First-principles data

Formula, Symmetry, Case, Method, Remark, Result, lab value
Sr4Pd8Bi3Sb, Fmm2, "+3% biaxial strain in the (010) plane, other dimensions held", PBEsol, -, N(E) within ~0.4 eV of E_F 0.453 states/eV per atom; E_strained − E_unstrained 14.74 meV/atom; average in-plane stress (tensile positive) 3.078 GPa, -
O1-NiO2, P-3m1, -0.8% uniaxial strain along [1-100], optB88-vdW, doubtful: it relaxed to a cell whose proportions differ from the given one's by over 8%, hole effective mass (harmonic mean over directions) 3.350 m_e; E_strained − E_unstrained 0.553 meV/atom; uniaxial stress (tension positive) -2.432 GPa, -
Mg2GeO4, Imma, -, rigid-ion Morse (force field), without LO-TO splitting, ω_max(Γ) 887 cm-1, "Mg2GeO4 (Fd-3m): highest zone-centre phonon 777 cm⁻¹ (powder, Raman)"
ordered Ta₀.₄Nb₀.₆, "I4/mmm, No. 139", -, LDA, -, V/N 17.2 Å3/atom, -
cobalt nitride Co₆N, "P3̄1m, No. 162", no spin, PBEsol, -, N(E) within ~0.2 eV of E_F 2.474 states/eV per atom; total energy with respect to the ferromagnetically initialised solution 127.5 meV per Co atom, -
silicon dioxide, "P6₂22, No. 180", +1.6% uniaxial strain along [0001], PBEsol, -, V/N 13.8 Å3/atom, unstrained SiO2 (P6222): volume 13.23 Å³/atom (diffraction)
barium bismuth scandium selenide BaBi₂Sc₂Se₇, "R32, No. 155", -, HSE06, -, calculated direct band gap 2.942 eV, -
TiIr, P4/mmm, -1.6% uniaxial strain along [001], vdW-DF-cx, -, N(E) within ~0.2 eV of E_F 0.977 states/eV per atom; Fermi-surface average of v_F 4.187 10⁵ m/s; uniaxial stress (tension positive) -3.300 GPa, -
yttrium ruthenium tin germanide Y₃RuSn₃Ge₂, "P6̄2m, No. 189", -1.5% uniaxial strain along [1-100], PBEsol, doubtful, E_strained − E_unstrained -1.133 meV/atom, -
magnesium mercury sulfide MgHg₂S₃, "Cc, No. 9", -1.2% uniaxial strain along [010], CAM-B3LYP, -, calculated bandgap energy 4.21 eV, -
Hg₃Zn₂CdSe₃Te₃, "Cm, No. 8", -, HSE12s, -, calculated bandgap energy 0.52 eV, -
cubic LaTiO3, Pm-3m, -, revTPSS, -, N(E) within ~0.2 eV of E_F 0.405 states/eV per atom, -